| Crystal | Space group | System | Functional | Result | experiment |
|---|---|---|---|---|---|
| ordered Mg0.5Zn0.5O | Cm, no. 8 | substitutional cadmium on the magnesium site (Cd_{Mg}) (site 2 of 3), 1 in 6 | PBEsol | lattice constant a 17.04 Å; lattice constant b 3.288 Å; lattice constant c 5.221 Å; mean distance from the doped site to its 4 nearest neighbours 2.168 Å; change in volume per atom 2.729 % | - |
| Cs2SnI6 double perovskite | - | - | PBE | lattice constant a 12.05 Å; density 4.353 g/cm³; mean distance to the nearest neighbour 3.211 Å; mean distance from I to its nearest neighbour 2.911 Å | a = 11.67 Å |